Calculated properties

We ran LDA on ordered Ga₀.₂₅Al₀.₇₅Sb (P4̄m2) (at 2 GPa) and found that its unit cell dimension a is 4.281 Å, its c-axis length is 12.06 Å, its ρ_calc is 4.790 g/cm³, its average distance from each atom to its closest neighbor is 2.616 Å, its distance from antimony to the closest atom in its first coordination shell is 2.605 Å and its longest Sb–neighbour distance in the first coordination sphere is 2.623 Å.
When zinc-blende ZnS is calculated with PET-MAD-S 1.6 (machine-learned potential), the volume is 19.6 A^3/atom. In the lab, it shows a volume of 19.84 Å³/atom (diffraction).
When ordered Na₀.₅Li₀.₅MnTe₂ (Pm) is calculated with MACE-MPA-0 (machine-learned potential), the E_f is -0.36 eV/atom.
When iron (I4/mmm) is calculated with PBEsol, the density of states within about 0.4 eV of the Fermi energy is 1.329 states/eV per atom and the highest spin magnetic moment among all atomic sites is 1.267 μ_B. As measured, Fe (γ (fcc)) has an ordered moment of 0.7 μB (for Fe, precipitates in fcc copper, 1.5-4.6 K, neutron diffraction).
We ran PBEsol on TiMoC2 (Pmm2) and found that its E_f is -0.15 eV/atom.
When CdSn5S6 (Pm) is calculated with r²SCAN+rVV10, the conduction-band effective mass is 0.37 m₀.
We ran PBE on Al₇As₄Sb₃ (R3m) and found that its conduction-band effective mass is 0.09 m₀.
We ran PBE on Zn₆S₅Te (Cm) (+2% uniaxial strain along [100]) and found that its longest Zn–neighbour distance in the first coordination sphere is 2.622 Å and its strain averaged over the two transverse directions is -0.553 %.